First-principles data

Calculations on SnCdFr$_2$ (space group Cmcm) with r²SCAN yield a volume per atom of 48.9 Å^3/atom.
Calculations on Co$_4$YP$_2$ (space group P4$_2$/mnm) with r²SCAN yield a volume per atom of 12.9 Å^3/atom.
Calculations on RuFeV$_2$ (space group P4/mmm) with r²SCAN yield a volume per atom of 12.8 Å^3/atom.
With r²SCAN+U, we obtain for Ag$_2$Mn$_3$P$_4$O$_{14}$ (space group P$\bar{1}$) a volume per atom of 11.9 Å^3/atom. As measured, it has a volume of 12.12 Å³/atom (diffraction).